Calculated properties

At the r2SCANh level, Cu2ZnGeSe2S2 [Pmn21] shows an energy of formation of -0.55 eV per atom. At the r2SCAN+rVV10 level, CsErSe2 [R-3m, no. 166] shows an energy of formation of -2.02 eV per atom. According to r2SCAN meta-GGA, Ta2N [P-31m] has an energy of formation of -1.03 eV per atom. As measured, it has a formation enthalpy of -270.7 kJ/mol (298.15 K, combustion bomb calorimetry). At the r2SCAN meta-GGA level, titanium indium antimonide (Ti<sub>5</sub>InSb<sub>2</sub>) [No. 140] shows an energy of formation of -0.48 eV per atom.